Calculated properties

Calculations on Ge1 O8 Si1 Zr2 (space group I4̄, No. 82) (ε_biax = +1.5% in the (110) plane) with PBE yield a unit-cell edge length c of 10.82 angstrom, a mass density of 5.359 g cm⁻³, an average nearest-neighbor distance of 1.802 angstrom, a minimum distance from Si to its nearest neighbors of 1.673 angstrom, a longest Si–X distance (X = first-shell neighbor) of 1.684 angstrom and a strain along the (110) plane normal of -1.126 %.

Calculations on Eu2 O1 Te1 (space group R3̄m, No. 166) (under uniaxial strain of +2.4% in the [112̄0] direction) with PBE yield a unit-cell edge length c of 20.73 angstrom, a mass density of 7.653 g cm⁻³, an average nearest-neighbor distance of 2.730 angstrom, a minimum distance from O to its nearest neighbors of 2.590 angstrom, a longest O–X distance (X = first-shell neighbor) of 2.718 angstrom and an average transverse strain of -0.772 %.

Calculations on SnZrS4 (space group P-3m1) with r²SCAN+D3(BJ) (remark: doubtful) yield a unit-cell edge length c of 23.53 angstrom.

Calculations on Sc4C2Ge (space group R3m) with rev-vdW-DF2 (remark: doubtful) yield a unit-cell edge length c of 33.46 angstrom.

With PBEsol, we obtain for CuSe (space group Cmcm) (+1.6% biaxial strain in the (001) plane) (remark: doubtful) a unit-cell edge length c of 16.65 angstrom and a strain along the (001) plane normal of -1.013 %.

Calculations on ordered HgSe₀.₅S₀.₅ (space group P4̄m2, No. 115) (ε_biax = -3.6% in the (100) plane) with LDA yield a unit-cell edge length c of 5.750 angstrom, a mass density of 8.314 g cm⁻³, an average nearest-neighbor distance of 2.535 angstrom, a minimum distance from Hg to its nearest neighbors of 2.515 angstrom, a longest Hg–X distance (X = first-shell neighbor) of 2.608 angstrom and a strain along the (100) plane normal of 3.958 %.

Calculations on Hf3TiAl2C2 (space group P3m1) (+1.5% biaxial strain in the (10-10) plane) with r²SCAN yield a unit-cell edge length c of 14.38 angstrom, a mass density of 8.450 g cm⁻³, an average nearest-neighbor distance of 2.404 angstrom, a minimum distance from Hf to its nearest neighbors of 2.236 angstrom, a longest Hf–X distance (X = first-shell neighbor) of 2.264 angstrom and a strain along the (101̄0) plane normal of -0.622 %.

Calculations on Co1 Ge1 Ni1 Si1 (space group P4mm, No. 99) (ε_biax = -3% in the (100) plane) with PBEsol yield a unit-cell edge length c of 4.635 angstrom, a mass density of 7.710 g cm⁻³, an average nearest-neighbor distance of 2.292 angstrom, a minimum distance from Co to its nearest neighbors of 2.315 angstrom, a longest Co–X distance (X = first-shell neighbor) of 2.690 angstrom and a strain along the (100) plane normal of 5.053 %.

With PBEsol, we obtain for Au1 P1 S1 Se1 (space group R3m, No. 160) (under an applied pressure of 3 GPa) (remark: doubtful) a unit-cell edge length c of 22.41 angstrom and an average nearest-neighbor distance of 2.337 angstrom.

Calculations on ordered Ga₀.₅Al₀.₅P (space group P4̄m2, No. 115) (under uniaxial strain of +1.5% in the [100] direction) with PBEsol yield a unit-cell edge length c of 5.413 angstrom, a mass density of 3.223 g cm⁻³, an average nearest-neighbor distance of 2.363 angstrom, a minimum distance from P to its nearest neighbors of 2.362 angstrom, a longest P–X distance (X = first-shell neighbor) of 2.374 angstrom and an average transverse strain of -0.367 %.

With PBEsol, we obtain for Cu2 Ga1 In1 Se4 (space group I4̄, No. 82) (ε_biax = -1.5% in the (100) plane) a unit-cell edge length c of 11.21 angstrom, a mass density of 5.753 g cm⁻³, an average nearest-neighbor distance of 2.416 angstrom, a minimum distance from Se to its nearest neighbors of 2.378 angstrom, a longest Se–X distance (X = first-shell neighbor) of 2.596 angstrom and a strain along the (100) plane normal of 1.921 %.

In experiments on unstrained InN (hexagonal, P63mc), a = 3.533, c = 5.693 Å. In experiments on unstrained InN (wurtzite, P63mc), the density is 6.78 g/cm³. With r²SCAN, we obtain for wurtzite InN (space group P63mc) (-4.5% biaxial strain in the (10-10) plane) a unit-cell edge length c of 5.470 angstrom, a mass density of 7.191 g cm⁻³, an average nearest-neighbor distance of 2.134 angstrom, a minimum distance from In to its nearest neighbors of 2.134 angstrom, a longest In–X distance (X = first-shell neighbor) of 2.141 angstrom and a strain along the (101̄0) plane normal of 4.287 %.

With PBEsol, we obtain for Al2 In1 O6 Sc1 (space group R3, No. 146) (ε_biax = -2% in the (101̄0) plane) a unit-cell edge length c of 12.99 angstrom, a mass density of 5.282 g cm⁻³, an average nearest-neighbor distance of 1.907 angstrom, a minimum distance from O to its nearest neighbors of 1.852 angstrom, a longest O–X distance (X = first-shell neighbor) of 2.318 angstrom and a strain along the (101̄0) plane normal of 1.489 %.

With PBEsol, we obtain for Sc3AlN4 (space group R-3m) (+2% uniaxial strain along [11-20]) a unit-cell edge length c of 30.12 angstrom, a mass density of 4.266 g cm⁻³, an average nearest-neighbor distance of 2.157 angstrom, a minimum distance from Sc to its nearest neighbors of 2.202 angstrom, a longest Sc–X distance (X = first-shell neighbor) of 2.233 angstrom and an average transverse strain of -0.397 %.

Calculations on WReO6 (space group P4/mmm) with PBEsol (remark: doubtful) yield a unit-cell edge length c of 3.786 angstrom.

Calculations on Bi2 Se1 (space group P3̄m1, No. 164) (ε_biax = +2.4% in the (101̄0) plane) with PBEsol yield a unit-cell edge length c of 24.56 angstrom, a mass density of 8.951 g cm⁻³, an average nearest-neighbor distance of 3.012 angstrom, a minimum distance from Se to its nearest neighbors of 2.920 angstrom, a longest Se–X distance (X = first-shell neighbor) of 3.279 angstrom and a strain along the (101̄0) plane normal of -2.509 %.

Calculations on ordered MnSe₀.₂₅Te₀.₇₅ (space group P6̄m2, No. 187) with PBEsol (remark: not the ground state; doubtful) yield a unit-cell edge length c of 11.34 angstrom.

Calculations on SnSi4C5 (space group R3m) (-1.6% uniaxial strain along [1-100]) with PBEsol yield a unit-cell edge length c of 39.23 angstrom, a mass density of 4.285 g cm⁻³, an average nearest-neighbor distance of 1.897 angstrom, a minimum distance from Sn to its nearest neighbors of 2.047 angstrom, a longest Sn–X distance (X = first-shell neighbor) of 2.190 angstrom and an average transverse strain of 0.276 %.

With PBE, we obtain for Hf3WC4 (space group R-3m) (-1.2% biaxial strain in the (11-20) plane) a unit-cell edge length c of 31.27 angstrom, a mass density of 13.59 g cm⁻³, an average nearest-neighbor distance of 2.245 angstrom, a minimum distance from C to its nearest neighbors of 2.196 angstrom, a longest C–X distance (X = first-shell neighbor) of 2.304 angstrom and a strain along the (112̄0) plane normal of 0.664 %.

Calculations on Pb₂ZrTiO₆ (lead zirconate titanate 50/50) (space group P4mm, No. 99) (ε_biax = -2% in the (100) plane) with PBEsol yield a unit-cell edge length c of 4.179 angstrom, a mass density of 8.179 g cm⁻³, an average nearest-neighbor distance of 2.036 angstrom, a minimum distance from Zr to its nearest neighbors of 1.982 angstrom, a longest Zr–X distance (X = first-shell neighbor) of 2.197 angstrom and a strain along the (100) plane normal of 1.427 %.

Calculations on Fe1 Ni2 O6 P1 (space group R3, No. 146) with PBE (remark: doubtful) yield a unit-cell edge length c of 13.67 angstrom.

With r²SCAN, we obtain for Cd4 Mg1 S6 Zn1 (space group P3m1, No. 156) (ε_biax = -1.2% in the (101̄0) plane) a unit-cell edge length c of 19.80 angstrom, a mass density of 4.269 g cm⁻³, an average nearest-neighbor distance of 2.457 angstrom, a minimum distance from Cd to its nearest neighbors of 2.515 angstrom, a longest Cd–X distance (X = first-shell neighbor) of 2.538 angstrom and a strain along the (101̄0) plane normal of 1.353 %.

With PBE, we obtain for SnSb7 (space group R3m) (+0.5% uniaxial strain along [11-20]) a unit-cell edge length c of 11.63 angstrom, a mass density of 6.365 g cm⁻³, an average nearest-neighbor distance of 2.936 angstrom, a minimum distance from Sb to its nearest neighbors of 2.922 angstrom, a longest Sb–X distance (X = first-shell neighbor) of 3.454 angstrom and an average transverse strain of -0.189 %.

Calculations on C1 N1 Zr3 (space group R3c, No. 161) (ε_biax = -1% in the (101̄0) plane) with PBE yield a unit-cell edge length c of 15.79 angstrom, a mass density of 6.716 g cm⁻³, an average nearest-neighbor distance of 2.269 angstrom, a minimum distance from C to its nearest neighbors of 2.282 angstrom, a longest C–X distance (X = first-shell neighbor) of 2.340 angstrom and a strain along the (101̄0) plane normal of 0.832 %.

With PBE, we obtain for RbAsF₆ (rubidium hexafluoroarsenate(V)) (space group R3̄, No. 148) (under an applied pressure of 6 GPa) (remark: doubtful) a unit-cell edge length c of 14.20 angstrom.

With rev-vdW-DF2, we obtain for Ge2 Sc2 Te5 (space group P3̄m1, No. 164) (ε_biax = -1.6% in the (101̄0) plane) a unit-cell edge length c of 16.79 angstrom, a mass density of 5.778 g cm⁻³, an average nearest-neighbor distance of 2.900 angstrom, a minimum distance from Ge to its nearest neighbors of 2.943 angstrom, a longest Ge–X distance (X = first-shell neighbor) of 2.985 angstrom and a strain along the (101̄0) plane normal of 0.924 %.

When unstrained Cu2ZnSnSe4 (I-4) is measured, a = 5.695, c = 11.342 Å (295 K, neutron powder Rietveld refinement) and the density is 5.67 g/cm³. Calculations on kesterite copper zinc tin selenide (ε_biax = +2% in the (100) plane) with PBEsol yield a unit-cell edge length c of 11.55 angstrom, a mass density of 5.652 g cm⁻³, an average nearest-neighbor distance of 2.435 angstrom, a minimum distance from Sn to its nearest neighbors of 2.598 angstrom, a longest Sn–X distance (X = first-shell neighbor) of 2.598 angstrom and a strain along the (100) plane normal of -2.609 %.

Calculations on Ga1 In1 O3 (space group R32, No. 155) (ε_biax = -1.5% in the (101̄0) plane) with PBE yield a unit-cell edge length c of 13.91 angstrom, a mass density of 6.743 g cm⁻³, an average nearest-neighbor distance of 2.035 angstrom, a minimum distance from O to its nearest neighbors of 1.976 angstrom, a longest O–X distance (X = first-shell neighbor) of 2.112 angstrom and a strain along the (101̄0) plane normal of 1.363 %.

Calculations on Bi2 Ca1 Pb1 (space group P4/mmm, No. 123) (under uniaxial strain of -0.5% in the [100] direction) with r²SCAN yield a unit-cell edge length c of 4.638 angstrom, a mass density of 9.004 g cm⁻³, an average nearest-neighbor distance of 3.455 angstrom, a minimum distance from Bi to its nearest neighbors of 3.455 angstrom, a longest Bi–X distance (X = first-shell neighbor) of 3.637 angstrom and an average transverse strain of 0.211 %.

In the lab, unstrained Ag (Fm-3m) shows a density of 10.5 g/cm³ (bulk). With r²SCAN, we obtain for Ag (space group R-3m) (-1.5% uniaxial strain along [1-100]) a unit-cell edge length c of 21.60 angstrom, a mass density of 10.38 g cm⁻³, an average nearest-neighbor distance of 2.863 angstrom, a minimum distance from Ag to its nearest neighbors of 2.863 angstrom, a longest Ag–X distance (X = first-shell neighbor) of 2.934 angstrom and an average transverse strain of 0.584 %.

With PBE+D3(BJ), we obtain for Re1 S8 Ta1 W2 (space group P6̄m2, No. 187) (under uniaxial strain of +2% in the [112̄0] direction) a unit-cell edge length c of 23.84 angstrom, a mass density of 7.660 g cm⁻³, an average nearest-neighbor distance of 2.410 angstrom, a minimum distance from W to its nearest neighbors of 2.409 angstrom, a longest W–X distance (X = first-shell neighbor) of 2.431 angstrom and an average transverse strain of -0.429 %.

With PBEsol, we obtain for Hf1 N5 V2 Zr2 (space group R3̄m, No. 166) (ε_biax = +1.5% in the (112̄0) plane) a unit-cell edge length c of 37.67 angstrom, a mass density of 8.357 g cm⁻³, an average nearest-neighbor distance of 2.160 angstrom, a minimum distance from V to its nearest neighbors of 2.091 angstrom, a longest V–X distance (X = first-shell neighbor) of 2.203 angstrom and a strain along the (112̄0) plane normal of -1.117 %.